1T-zirconium diselenide (P-3m1), with the lattice vectors of SnSe2 | optB88-vdW | modulus of rigidity (Hill average) 23.30 GPa | Young's modulus E in the Hill approximation 56.18 GPa | C11 95.83 GPa | C12 16.83 GPa | C13 11.62 GPa
potassium sodium silver oxide (KNa2AgO2) (I4mm) | MACE-MPA-0 (machine-learned potential) | modulus of rigidity (Hill average) 7.17 GPa | Young's modulus E in the Hill approximation 20.09 GPa | C11 62.13 GPa | C12 15.29 GPa | C13 25.70 GPa | C33 48.03 GPa
Ni-Al-Fe compound Ni2AlFe (P4/mmm) | PET-OMat-S (machine-learned potential) | modulus of rigidity (Hill average) 74.37 GPa | Young's modulus E in the Hill approximation 193.8 GPa | C11 247.4 GPa | C12 92.53 GPa | C13 147.0 GPa | C33 207.1 GPa
tin lead silicide (SnPbSi6) (P-42m) | MACE-MPA-0 (machine-learned potential) | modulus of rigidity (Hill average) 26.64 GPa | Young's modulus E in the Hill approximation 70.30 GPa | C11 91.12 GPa | C12 47.86 GPa | C13 52.87 GPa | C33 94.05 GPa
Fe-Ni compound FeNi5 (P-3m1) | PET-OMat-S (machine-learned potential) | modulus of rigidity (Hill average) 88.71 GPa | Young's modulus E in the Hill approximation 228.1 GPa | C11 317.7 GPa | C12 125.3 GPa | C13 88.41 GPa | C33 355.1 GPa
ZnPbPAs (P3m1), with the lattice vectors of ZnSnPAs | MACE-MPA-0 (machine-learned potential) | modulus of rigidity (Hill average) 17.67 GPa | Young's modulus E in the Hill approximation 48.66 GPa | C11 101.9 GPa | C12 51.87 GPa | C13 44.76 GPa | C33 107.3 GPa
Ta-V-Mn compound Ta2VMn (P2/m) | MACE-MPA-0 (machine-learned potential) | modulus of rigidity (Hill average) 79.20 GPa | Young's modulus E in the Hill approximation 212.1 GPa | Poisson's ratio from the Hill-averaged bulk and shear moduli 0.339 | longitudinal acoustic velocity (polycrystalline average) 5.070 km/s | S-wave velocity of the polycrystalline material 2.501 km/s | Debye characteristic temperature from elastic data 336.5 K
In3As2Sb (I-4m2) | GGA-PBEsol (remark: doubtful) | modulus of rigidity (Hill average) 22.52 GPa | Young's modulus E in the Hill approximation 58.84 GPa | C11 83.48 GPa | C12 28.83 GPa | C13 39.94 GPa | C33 71.23 GPa
InGa4AlAs6 (P3m1) | PET-OMat-S (machine-learned potential) | modulus of rigidity (Hill average) 33.81 GPa | Young's modulus E in the Hill approximation 84.75 GPa | C11 104.7 GPa | C12 38.51 GPa | C13 26.22 GPa | C33 124.6 GPa
Mg3O2Se (P-3m1) | WC | modulus of rigidity (Hill average) 49.84 GPa | Young's modulus E in the Hill approximation 129.4 GPa | C11 165.0 GPa | C12 96.53 GPa | C13 65.91 GPa | C33 175.7 GPa
cristobalite-type boron phosphate | r²SCAN | modulus of rigidity (Hill average) 65.58 GPa | Young's modulus E in the Hill approximation 146.6 GPa | C11 159.1 GPa | C12 -39.55 GPa | C13 50.36 GPa
Zn2SnGeO6 (R3) | SevenNet-l3i5 (machine-learned potential) | modulus of rigidity (Hill average) 79.11 GPa | Young's modulus E in the Hill approximation 206.8 GPa | C11 315.8 GPa | C12 146.1 GPa | C13 110.6 GPa | C33 258.2 GPa
Zn4GeSi3As8 (P-4) | MACE-MPA-0+D3(BJ) (machine-learned potential) | modulus of rigidity (Hill average) 29.93 GPa | Young's modulus E in the Hill approximation 79.41 GPa | C11 104.8 GPa | C12 64.92 GPa | C13 64.23 GPa | C33 92.10 GPa
KSn2AsBr2 (P-6m2) | GGA-PBEsol (remark: doubtful) | modulus of rigidity (Hill average) 13.35 GPa | Young's modulus E in the Hill approximation 35.20 GPa | C11 42.52 GPa | C12 25.28 GPa | C13 24.02 GPa | C33 62.67 GPa
IrS2 (Pnma) | PBE+D3(BJ) | modulus of rigidity (Hill average) 76.84 GPa | Young's modulus E in the Hill approximation 194.6 GPa
silver nickel antimonide (AgNiSb2) (P-3m1) | PET-OMat-S (machine-learned potential) | modulus of rigidity (Hill average) 28.48 GPa | Young's modulus E in the Hill approximation 76.49 GPa | C11 115.5 GPa | C12 63.28 GPa | C13 59.71 GPa | C33 135.5 GPa
gallium aluminum arsenide (Ga2AlAs3) (I-4m2) | GFN1-xTB (tight binding) | modulus of rigidity (Hill average) 28.70 GPa | Young's modulus E in the Hill approximation 74.07 GPa | C11 102.1 GPa | C12 28.63 GPa | C13 46.13 GPa | C33 83.62 GPa
copper indium sulfide (P6_3/mmc) | GGA-PBE | modulus of rigidity (Hill average) 14.40 GPa | Young's modulus E in the Hill approximation 39.86 GPa | C11 69.27 GPa | C12 32.15 GPa | C13 44.53 GPa
Co-Ti compound CoTi (Pm-3m) | AM05 (remark: doubtful) | modulus of rigidity (Hill average) 46.46 GPa | Young's modulus E in the Hill approximation 129.3 GPa | C11 232.3 GPa | C12 181.9 GPa | C44 69.92 GPa | Poisson's ratio from the Hill-averaged bulk and shear moduli 0.392; vs measured: shear modulus 54 GPa, Young's modulus 143 GPa, C11 203 GPa (rectangular parallelepiped resonance), C12 129 GPa (rectangular parallelepiped resonance), C44 68 GPa (rectangular parallelepiped resonance)
Ag-Cu-Sn compound Ag2CuSn (I-4m2) | MACE-MPA-0 (machine-learned potential) | modulus of rigidity (Hill average) 13.51 GPa | Young's modulus E in the Hill approximation 38.17 GPa | C11 84.60 GPa | C12 66.81 GPa | C13 67.56 GPa | C33 86.55 GPa
MgZnSe2 (P3m1) | SevenNet-l3i5 (machine-learned potential) | modulus of rigidity (Hill average) 17.26 GPa | Young's modulus E in the Hill approximation 46.28 GPa | C11 71.16 GPa | C12 38.30 GPa | C13 32.18 GPa | C33 89.21 GPa
lanthanum cadmium sulfide (La2CdS4) (Fd-3m) | GGA-PBE | modulus of rigidity (Hill average) 18.38 GPa | Young's modulus E in the Hill approximation 49.43 GPa | C11 73.91 GPa | C12 42.72 GPa | C44 20.51 GPa
Co-Cu-Sn-Bi compound CoCuSnBi (P3m1) | PET-OMat-S (machine-learned potential) | modulus of rigidity (Hill average) 35.00 GPa | Young's modulus E in the Hill approximation 91.69 GPa | C11 121.9 GPa | C12 68.20 GPa | C13 53.27 GPa | C33 130.4 GPa
magnesium cadmium copper oxide (Mg3Cd3Cu2O8) (Pmm2) | SevenNet-l3i5 (machine-learned potential) | modulus of rigidity (Hill average) 41.77 GPa | Young's modulus E in the Hill approximation 113.2 GPa | Poisson's ratio from the Hill-averaged bulk and shear moduli 0.355 | longitudinal acoustic velocity (polycrystalline average) 5.523 km/s | S-wave velocity of the polycrystalline material 2.616 km/s | Debye characteristic temperature from elastic data 390.4 K